With EAM (force field), we obtain for Ti3W2Al11 [P4mm] (-2.4% uniaxial strain along [110]) a cell volume per atom of 16.9 Å³ per atom.

With PBEsol, we obtain for vanadium(III) nitride (VN) [Fm-3m, no. 225] a density of states within about 0.2 eV of the Fermi energy of 0.819 states/eV per atom, a mean Fermi speed of 4.534 10⁵ m/s, a Hill-averaged shear modulus G_H of 174.8 GPa, a Young's modulus (Voigt–Reuss–Hill average) of 448.6 GPa, an elastic tensor component C12 of 169.5 GPa and an elastic tensor component C44 of 131.7 GPa. In experiments on VN (Fm-3m), the shear modulus is 159 GPa (isotropic average) and the Young's modulus is 357 GPa (NaCl type). In experiments on VN (Fm-3m), the C44 is 133 GPa (film, line-focus acoustic microscopy). In experiments on VN (cubic, Fm-3m), the C12 is 121 GPa (epitaxial single-crystal film on MgO(001), 1.2 um thick, SAW velocity directional variation).

Calculations on SnZr3Ba4O12 [P4/mmm, no. 123] (under biaxial strain of -2% in the (001) plane) with PBE0@PBE yield a computed energy gap of 5.38 eV.

With LDA, we obtain for SnAuCuAg [F-43m, no. 216] a cell volume per atom of 16.6 Å³ per atom.

Calculations on diniobium pentoxide (Nb2O5) [Cmmm, no. 65] (+2.4% [100] uniaxial strain, lateral dimensions fixed) with WC yield a strain energy per atom of 8.343 meV per atom and a σ (uniaxial, tension positive) of 7.853 GPa.

With vdW-DF-cx, we obtain for RuBiO3 [R3c, no. 161] (under biaxial strain of -1.2% in the (0001) plane) a density of states within about 0.2 eV of the Fermi energy of 0.700 states/eV per atom.

With PBEsol, we obtain for half-Heusler BiCoZr a static dielectric constant ε_0 of 29.2.

With PBEsol, we obtain for Al2PAs [Cm, no. 8] (ε_[100] = +1%, uniaxial) a lattice constant a of 13.19 Å, a lattice parameter b of 3.938 Å, a cell length c of 6.805 Å, a theoretical density of 3.053 g/cc, a mean nearest-neighbor separation of 2.395 Å and a shortest Al–neighbor distance in the first coordination shell of 2.371 Å.

With PET-OMat-S+D3(BJ) (machine-learned potential), we obtain for Zn5MgO6 [P3m1, no. 156] (ε_[1-100] = -3%, uniaxial) a cell volume per atom of 12.0 Å³ per atom.

With AM05, we obtain for PbSi5C4Ge2 [Pmm2, no. 25] (remark: doubtful: it includes the strain energy of another functional's geometry) an E_form of 0.43 eV/atom.

Calculations on BaSrGa8 [C2/m] (+2% uniaxial strain along [100], other dimensions held) with PBE yield a mean nearest-neighbor separation of 2.824 Å, a shortest Ba–neighbor distance in the first coordination shell of 3.517 Å and a longest Ba–X distance (X = first-shell neighbor) of 3.641 Å.

Calculations on ScIn3N4 [Pm, no. 6] with PBE yield a computed E_g^dir of 0.777 eV.

With PBE, we obtain for IrFe2B2 [Pnnm, no. 58] a max. atomic spin moment m_s of 2.210 Bohr magnetons.

Calculations on olivine dimagnesium silicate with TPSS yield a computed E_g^dir of 4.941 eV. When it is measured, the band gap is 8.7 eV (forsterite, 300 K, normal-incidence specular reflectance).

With LDA, we obtain for dipalladium silicide (Pd2Si) [P63/mmc, no. 194] (at 6 GPa) a density of states within about 0.2 eV of the Fermi energy of 0.460 states/eV per atom.

Calculations on GeSi5N8 [Pm, no. 6] (ε_[010] = -1.5%, uniaxial) with PBE yield a longest Si–X distance (X = first-shell neighbor) of 1.765 Å and a strain averaged over the two transverse directions of 0.280 %.

With PBEsol, we obtain for Re [P63/mmc] (+1% uniaxial strain along [0001]) a cell volume per atom of 14.6 Å³ per atom.

With PBEsol, we obtain for AlGa2In2As5 [R3m, no. 160] (under biaxial strain of +2% in the (0001) plane) a computed energy gap of 0.00 eV.

With LDA, we obtain for Cd3GaC [Pm-3m] a ν (Hill average) of 0.420, a polycrystalline longitudinal sound velocity of 3.634 km/s, a transverse acoustic velocity v_T in polycrystalline form of 1.348 km/s and a θ_D from elastic constants of 172.3 K.

Calculations on niobium monophosphide (NbP) [I41md, no. 109] (-3% (110) biaxial strain, out-of-plane dimension fixed) with PBE0 yield a computed energy gap of 0.00 eV. When unstrained NbP (non-centrosymmetric tetragonal, I41md) is measured, the band gap is 0 eV (metallic, no gap).

With AM05, we obtain for Ni2CoCu [F-43m, no. 216] a cell volume per atom of 10.6 Å³ per atom.

Calculations on SnVS4 [P3m1, no. 156] (-2.25% (0001) biaxial strain, out-of-plane dimension fixed) with LDA yield a magnetic moment per atom of 0.17 μ_B/atom.

Calculations on Ni3Fe5 [Cmmm, no. 65] (under biaxial strain of -1.2% in the (100) plane) with LDA yield a computed energy gap of 0.00 eV.

Calculations on LaAuAl [P63/mmc] with SevenNet-l3i5 (machine-learned potential) yield a cell volume per atom of 24.8 Å³ per atom.

With PBEsol, we obtain for WHfO4 [Cmmm, no. 65] a theoretical density of 9.975 g/cc, a mean nearest-neighbor separation of 2.025 Å, a lattice constant a of 6.768 Å, a lattice parameter b of 6.941 Å, a cell length c of 3.022 Å and a mean distance d_avg of the 6 nearest atoms from the W site of 2.034 Å.

Calculations on ReTaS2Se2 [R3m, no. 160] with PBE+D3(BJ) yield a cell volume per atom of 18.7 Å³ per atom.

Calculations on W2MoO9 [Cmmm] (+0.75% uniaxial strain along [001]) with MACE-MPA-0 (machine-learned potential) yield a strain energy per atom of 1.343 meV per atom and a σ (uniaxial, tension positive) of 3.628 GPa.

Calculations on GaBSb2 [C2/m, no. 12] with r²SCAN (remark: without LO-TO splitting) yield a highest phonon wavenumber at q = 0 (without LO–TO splitting) of 227 cm-1.

Calculations on Heusler InCo2Fe [Fm-3m, no. 225] (under biaxial strain of +1.5% in the (001) plane) with PBE yield a magnetic moment per atom of 1.30 μ_B/atom.

Calculations on Ga3InSeS3 [P3m1, no. 156] with HSE06@PBE yield a computed E_g^dir of 1.903 eV.

Calculations on AlBP2 [R3m, no. 160] with PBEsol yield a cell volume per atom of 15.8 Å³ per atom.

With LDA, we obtain for delta-molybdenum mononitride [P63mc, no. 186] (under biaxial strain of -0.5% in the (0001) plane) a density of states within about 0.4 eV of the Fermi energy of 0.413 states/eV per atom.